## Sn5GeSi3C3 in Cm, No. 8
PBEsol results
remark: without LO-TO splitting
highest phonon wavenumber at q = 0 (without LO–TO splitting): 575 cm⁻¹

## RbLi2As in R-3m, No. 166
PBEsol results
lowest zone-centre optic mode frequency (negative when imaginary): 44.21 cm⁻¹

## zinc titanium nitride in I-42d, No. 122
PBEsol results
hole eff. mass (directional harmonic avg.): 0.926 mₑ
shear modulus (VRH average): 57.82 GPa
Young's modulus (Voigt–Reuss–Hill average): 156.0 GPa
C11: 219.2 GPa
C12: 140.8 GPa

## InAl2PAs2 in Immm
PET-OMAD-S (machine-learned potential) results
lowest zone-centre optic mode frequency (negative when imaginary): 74.96 cm⁻¹

## Sc3VO4Cl4 in Fmm2, No. 42
MS1 results
remark: doubtful: it includes the strain energy of another functional's geometry
energy of mixing ΔE_mix (reference states: ScOCl and VOCl, both in space group Pmmn): 7.911 meV per atom

## Sr2RuHgO6 in C2/m, No. 12
WC results
formation energy per atom: -1.79 eV/atom

## CaAg2GeSi in I4mm, No. 107
PBEsol results
remark: without LO-TO splitting
highest phonon wavenumber at q = 0 (without LO–TO splitting): 374 cm⁻¹

## MgPd2Au in C2/m, No. 12
r²SCAN+D3(BJ) results
average DOS within approximately ±0.4 eV of the Fermi level: 0.484 states/eV per atom

## Zn9AlGa2 in P-1, No. 2
HSE06 results
calculated energy gap: 0.00 eV

## SrCaS2 in R-3m, No. 166
TASK results
hole eff. mass (directional harmonic avg.): 0.619 mₑ

## Ga4C3 in R-3m, No. 166, biaxially strained by -0.8% in the (0001) plane
PET-OMat-S (machine-learned potential) results
remark: without LO-TO splitting
highest phonon wavenumber at q = 0 (without LO–TO splitting): 634 cm⁻¹

## TiVSi2C4 in Pm, No. 6
PET-MAD-S 1.6 (machine-learned potential) results
shear sound speed (polycrystalline): 5.171 km/s
Debye temperature derived from elastic moduli: 765.8 K

## Sr2IrRuFe2Sn4 in C222, No. 21
HSEsol results
average DOS within approximately ±0.2 eV of the Fermi level: 0.326 states/eV per atom
spin polarisation of the electronic states near the Fermi level: 32.81 %
max. atomic spin moment ms: 3.268 μB

## KRbLaYTe4 in P2/m, No. 10
TASK results
remark: doubtful
electron band mass: 0.63 mₑ

## Rb3Na2I5 in Immm, No. 71
HISS results
electron band mass: 0.31 mₑ

## Hg3Al3Sb3SO2 in Cm, No. 8
r²SCAN-L results
electron band mass: 0.25 mₑ

## Sn2Ge3SeTe4 in R3m, No. 160, -2.4% (11-20) biaxial strain, out-of-plane dimension fixed
revPBE0+SOC results
calculated smallest direct gap: 0.770 eV

## CaTiSiO5 in C2/c
HSE06 results
mean atomic volume: 11.5 Å3/atom
experiment: volume = 11.49 Å³/atom (diffraction)

## Na3Li2InO4 in C2, No. 5
r2SCAN results
average bond length from Li to its 4 closest atoms: 2.178 Å
average bond length from Na to its 4 closest atoms: 2.249 Å

## SrPd2As2 in I4/mmm
PBEsol+SOC results
calculated energy gap: 0.00 eV
experiment: band gap = 0 eV (ThCr2Si2 type, collapsed tetragonal, a metal, no gap)

## Y3ZrTi2N6 in C2/m, No. 12
PBEsol results
mean atomic volume: 12.0 Å3/atom

## WMoSe4 in Cm
rVV10 results
mean atomic volume: 21.3 Å3/atom

## NaLi4NBr2 in R-3m
r2SCAN results
hole eff. mass (directional harmonic avg.): 1.147 mₑ

## Li2ZnThTe4 in P2/m, No. 10
PET-OMat-S (machine-learned potential) results
lowest zone-centre optic mode frequency (negative when imaginary): -75.19 cm⁻¹

## Ga3In2As4Sb in R3m, No. 160
PBEsol results
remark: without LO-TO splitting
highest phonon wavenumber at q = 0 (without LO–TO splitting): 251 cm⁻¹

## AgLi2LaP2 in P-3m1, No. 164
PBEsol results
remark: doubtful: the gap is so narrow that the bands may be inverted
electron band mass: 0.09 mₑ

## RbLaF4 in P4/mmm, No. 123
AM05 results
formation energy per atom: -3.67 eV/atom

## Al4Si4AsP3 in Cm, No. 8
SOGGA results
remark: doubtful
mean electronic dielectric constant ε∞: 10.68
zero-frequency electronic refractive index (directional average): 3.268

## ScTeSe in Cm, No. 8
PBEsol results
mean atomic volume: 23.2 Å3/atom

## Ca5B3O9F in Cm, No. 8, at a pressure of 4 GPa
PBEsol results
lowest zone-centre optic mode frequency (negative when imaginary): 10.13 cm⁻¹
mean electronic dielectric constant ε∞: 3.026
zero-frequency electronic refractive index (directional average): 1.740

## Ag2In in C2/c, No. 15
HISS results
calculated energy gap: 0.00 eV

## Be2Zn2SeS3 in Cm
HSE06 results
remark: doubtful: it includes the strain energy of another functional's geometry
energy of mixing ΔE_mix (reference states: BeZnSe2 and BeZnS2, both in space group Cm): 4.526 meV per atom